First-principles data

HfTiAg<sub>2</sub> (space group P4mm) by HSE06 → average volume per atom 18.2 Å³/atom
LuRhF6 (space group R-3) by r²SCAN → nearest-neighbor distance averaged over all atoms 1.997 Å, mean distance between the lutetium site and the 6 closest atoms 2.135 Å
NiGaSn (space group F-43m) by PBEsol → bulk modulus B 104 GPa
CaMgSeS (space group Amm2) by revTPSS (remark: doubtful) → m<sub>h</sub>* (harmonic average over directions) 0.472 m_0
monoclinic Cu<sub>2</sub>SiS<sub>3</sub> by r²SCAN → cell parameter a 6.307 Å, lattice parameter b 11.10 Å, cell length c 6.289 Å, crystal density 3.993 g/cm3, nearest-neighbor distance averaged over all atoms 2.177 Å, angle between the a and c axes of the conventional cell 108.3 ° [experimental value: a = 5.29, c = 10.156 Å (low-temperature form, 298 K, on the paper's own axes), density = 3.63 g/cm³ (low-temperature)]
rock-salt MgSe (space group Fm-3m), -3% biaxial strain in the (001) plane by WC → strain energy per atom 18.54 meV per atom, mean in-plane stress σ<sub>∥</sub> (positive = tensile) -5.194 GPa
MnRh<sub>2</sub>Al<sub>3</sub> (space group P4/mmm), ε<sub>biax</sub> = +0.75% in the (001) plane by HISS → average volume per atom 13.8 Å³/atom
SrPdRuGe2 (space group I-4m2) by LDA → DOS near E<sub>F</sub> (about ±0.2 eV) 0.354 states/eV per atom
Ba<sub>3</sub>Ga<sub>2</sub>O<sub>6</sub> (space group I4/mmm), at the lattice parameters of Sr<sub>3</sub>Ga<sub>2</sub>O<sub>6</sub> by r²SCAN → lowest zone-center optical phonon frequency (negative if imaginary) 68.54 cm⁻¹
CdCu<sub>2</sub>SnTe<sub>3</sub>Se (space group Cm) by SevenNet-0 (machine-learned potential) → heat of formation -0.28 eV/atom
YMo<sub>2</sub>B<sub>6</sub> (space group P6/mmm) by r²SCAN → average volume per atom 9.6 Å³/atom
kesterite copper zinc germanium sulfide (space group I-4) by HSE06 → calculated band gap E<sub>g</sub> 2.00 eV [experimental value: band gap = 2.25 eV (single crystal, spectroscopic ellipsometry at room temperature)]
Sn2SSeTe2 (space group P3m1) by r²SCAN+rVV10 (remark: doubtful: it relaxed to a cell whose proportions differ from the given one's by over 8%) → DOS near E<sub>F</sub> (about ±0.2 eV) 0.187 states/eV per atom
hcp Ru (space group P63/mmc), -3% uniaxial strain along [11-20] by PET-OMAD-S (machine-learned potential) → average volume per atom 13.1 Å³/atom [experimental value: unstrained Ru (P63/mmc): volume = 13.57 Å³/atom (diffraction)]
TaVCrRu (space group P4mm) by r²SCAN → average volume per atom 14.0 Å³/atom
VPdSb (space group F-43m), under 2.5 GPa by r²SCAN → magnetic moment 0.69 μ_B/atom
Ba<sub>2</sub>CaTa<sub>2</sub>O<sub>8</sub> (space group R-3m) by WC → calculated band gap E<sub>g</sub> 4.18 eV
Ti<sub>2</sub>PtPdSi<sub>2</sub> (space group Pmn2<sub>1</sub>) by LAK (remark: doubtful: it includes the strain energy of another functional's geometry) → heat of formation -0.89 eV/atom
W2IrNi (space group Pmm2), +3% uniaxial strain along [100] by r²SCAN → average volume per atom 14.3 Å³/atom
InAu<sub>2</sub>ZnGa (space group P3m1) by RPA@r²SCAN (remark: doubtful: it includes the strain energy of another functional's geometry) → heat of formation -0.14 eV/atom
SrYScTe<sub>4</sub> (space group P2/m), ε<sub>biax</sub> = +2.4% in the (001) plane by r²SCAN (remark: without LO-TO splitting) → highest-frequency Γ mode without LO–TO splitting 212 cm⁻¹
In<sub>5</sub>Al<sub>2</sub>P<sub>7</sub> (space group R3m) by PBEsol → heat of formation -0.29 eV/atom
BaAl<sub>2</sub>O<sub>4</sub> (barium aluminate) (space group Ama2), +2% biaxial strain parallel to (001), zero out-of-plane strain by PBEsol → lowest zone-center optical phonon frequency (negative if imaginary) 22.61 cm⁻¹, average high-frequency dielectric constant 3.061, long-wavelength refractive index n<sub>∞</sub> averaged over polarisation directions 1.750 [experimental value: unstrained BaAl2O4 (P63): refractive index = 1.683 (at 589 nm)]
RbTlI<sub>2</sub>O<sub>6</sub> (space group Pm) by PBEsol → heat of formation -0.84 eV/atom
3R-molybdenum diselenide, ε<sub>biax</sub> = +1.2% in the (0001) plane by LDA → strain energy per atom 3.751 meV per atom, mean in-plane stress σ<sub>∥</sub> (positive = tensile) 2.656 GPa
LaAu<sub>4</sub>In (space group F-43m) by LDA (remark: doubtful: it includes the strain energy of another functional's geometry) → heat of formation -0.48 eV/atom
GaAl<sub>2</sub>P<sub>2</sub>As (space group P3m1), under 1 GPa by PBEsol → average volume per atom 20.9 Å³/atom
MgInAlSe<sub>4</sub> (space group I-4) by PBEsol → calculated band gap E<sub>g</sub> 1.83 eV
InGaBSb<sub>3</sub> (space group Cm) by r²SCAN → heat of formation 0.07 eV/atom
Ti<sub>2</sub>MoZn (space group Fm-3m) by r²SCAN → average volume per atom 15.5 Å³/atom
HfNbCu (space group P4/nmm) by MS-PBEl → heat of formation -0.12 eV/atom
HfSnSe<sub>2</sub>Te<sub>2</sub> (space group P-3m1) by SCAN+rVV10 → average volume per atom 29.1 Å³/atom